Simulation summary

rock-salt NbN by PET-MAD-S 1.6 (machine-learned potential) => volume 10.8 Å³ per atom; vs experiment: volume 10.57 Å³/atom (diffraction)
ordered CdSn0.5Ge0.5As2 (I-42m, no. 121) by GGA-PBEsol => bulk modulus K 57 GPa